DFT results

| Formula | Symmetry | Functional | Result | experimental value |
|---|---|---|---|---|
| Rb2LiLuF6 | Fm-3m | r2SCAN0 | computed min. direct gap 10.51 eV; density ρ 5.17 g/cm³; decomposition energy (negative if stable) 20 meV/atom | - |
| TlPbI3 | Cmcm | HSE06 | computed min. direct gap 2.79 eV | band gap = 2.25 eV (single crystal) |
| TlLuO2 | R-3m | HSE06 | computed min. direct gap 2.15 eV | - |
| Rb2NiF4 | I4/mmm | r2SCAN+U | computed min. direct gap 5.21 eV | - |
| Pb3HgBr6 | P21/m | r2SCAN+rVV10 | computed min. direct gap 2.19 eV | - |
| double perovskite Ba2MnWO6 | Fm-3m | HSE06 | computed min. direct gap 3.19 eV | - |
| MgFeMo2O8 | P2 | r2SCAN+U | computed min. direct gap 1.29 eV | - |
| RbNaGeF6 | F-43m | HSE06 | computed min. direct gap 8.62 eV | - |